{"formula": "SnReS4", "sg": "P3m1, no. 156", "case": "at p = 1.5 GPa", "xc": "rev-vdW-DF2", "net spin moment [μB per atom]": 0.14}
{"formula": "BaCaRuO4", "sg": "I4mm, no. 107", "xc": "HSE06", "net spin moment [μB per atom]": 0.29}
{"formula": "MgFeO3", "sg": "R-3, no. 148", "xc": "LAK", "net spin moment [μB per atom]": 0.40}
{"formula": "LaMn2NbO6", "sg": "Pc", "xc": "PBE+U", "net spin moment [μB per atom]": 0.00}
{"formula": "FeRu", "sg": "Pm-3m, no. 221", "xc": "AM05", "net spin moment [μB per atom]": 1.41}
{"formula": "MnMoCN", "sg": "P-6m2, no. 187", "case": "strained +3.38% in shear between [0001] and [1-100]", "xc": "PBE", "net spin moment [μB per atom]": 0.58}
{"formula": "Mn2Co4SnSb", "sg": "R-3m, no. 166", "case": "lattice parameters set to Mn2Co4GeSb values", "observed": "unstrained Co2MnSn0.5Sb0.5 (alloy, Fm-3m): saturation moment per atom 1.315 μB (5 K, SQUID)", "xc": "LDA", "net spin moment [μB per atom]": 1.31}
{"formula": "LaNiRhGe2", "sg": "P4/nmm, no. 129", "xc": "PBE", "net spin moment [μB per atom]": 0.00}
{"formula": "TlRbNiF4", "sg": "I4mm, no. 107", "xc": "PBEsol", "net spin moment [μB per atom]": 0.29}
{"formula": "LaNdCuO4", "sg": "I4mm, no. 107", "xc": "r2SCAN", "net spin moment [μB per atom]": 0.40}
{"formula": "Ni9Pt2Mn", "sg": "P4/mmm, no. 123", "xc": "PBEsol", "net spin moment [μB per atom]": 0.82}
{"formula": "FeCo2Ni", "sg": "C2/m, no. 12", "xc": "r2SCAN+rVV10", "net spin moment [μB per atom]": 1.79}
{"formula": "Fe2CoPt", "sg": "Cmcm, no. 63", "case": "strained +4.5% in shear between [010] and [100]", "xc": "LDA", "net spin moment [μB per atom]": 1.83}
{"formula": "CoPd5I2", "case": "sheet", "xc": "PBEsol", "net spin moment [μB per atom]": 0.48}
{"formula": "Bi2AlFeO6", "sg": "Amm2", "xc": "RPBE", "net spin moment [μB per atom]": 0.50}
{"formula": "RbNa2Fe2F7", "sg": "I4/mmm, no. 139", "xc": "PBE+U", "net spin moment [μB per atom]": 0.00}
{"formula": "manganese telluride", "sg": "P63/mmc, no. 194", "case": "[11-20] axis strained uniaxially by -1%", "xc": "TPSS", "remark": "not the ground state", "net spin moment [μB per atom]": 1.94}
{"formula": "ZrTi3VN5", "sg": "I4mm, no. 107", "xc": "PBE", "net spin moment [μB per atom]": 0.07}
{"formula": "CoNiCu2", "sg": "Pmm2, no. 25", "case": "uniaxial strain ∥ [001]: +1.5%, transverse dimensions constant", "xc": "r2SCAN", "net spin moment [μB per atom]": 0.59}
{"formula": "Co2Pd", "sg": "P-3m1", "case": "-3% biaxial strain in the (0001) plane, other dimensions held", "xc": "PBE", "net spin moment [μB per atom]": 1.21}
{"formula": "MnZnZrO4", "sg": "P4322, no. 95", "xc": "r2SCAN", "net spin moment [μB per atom]": 0.00}
{"formula": "KScRu2O6", "sg": "Amm2, no. 38", "case": "lattice parameters set to KScHf2O6 values", "xc": "PBE", "net spin moment [μB per atom]": 0.30}
{"formula": "CdCePd", "sg": "P-62m, no. 189", "xc": "PBEsol", "net spin moment [μB per atom]": 0.19}
{"formula": "Na2CuO2", "sg": "Immm, no. 71", "xc": "PBEsol", "remark": "doubtful: the run may have ended in a false, metastable or unconverged electronic or spin state", "net spin moment [μB per atom]": 0.00}